{"compound": "β-sodium ferrite", "method": "optB88-vdW", "volume [Å3/atom]": 13.5, "observed": "volume 13.60 Å³/atom (diffraction)"}